Simulation summary

When NaBa4Sb3O12 in Im-3m is calculated with HSE06, the atomic volume is 14.2 Å³/atom. Experiment gives NaBa4Sb3O12 (Im-3m) a volume of 14.18 Å³/atom (298 K, diffraction). We ran PBE on selenium (Se) in R-3m and found that its net spin moment is 0.00 μ_B/atom. When TlAgCd2Te3 in R3m is calculated with r2SCAN+rVV10, the net spin moment is 0.00 μ_B/atom. We ran r2SCAN+U on LaCoAlCmO6 in R3 and found that its atomic volume is 10.8 Å³/atom. When Mo2OF4 in Cmmm is calculated with r2SCAN+U, the ΔH_f is -2.36 eV per atom. We ran r2SCAN with spin-orbit coupling in second variation on WMnB in P4/m and found that its r2SCAN m_orb at the site with the largest local moment is 0.027 Bohr magnetons. When Li2AuSn2 in I41/amd is calculated with r2SCAN, the atomic volume is 21.4 Å³/atom. We ran r2SCAN on Cs2YbCdF6 in Fm-3m and found that its ΔH_f is -3.18 eV per atom.